Computed values

Calculations on β-Zn2V2O7 (C2/m) (+3% biaxial strain in the (010) plane) with PBEsol yield a volume per atom of 12 A^3/atom. When unstrained Zn2V2O7 (C2/m) is measured, the volume is 12.71 Å³/atom (diffraction).